DFT results

Task: estimate the r2SCAN result for fluorite CdF2 (Fm-3m).
Answer: mean atomic volume 13.1 Å^3/atom
As measured, it has a volume of 13.03 Å³/atom (diffraction).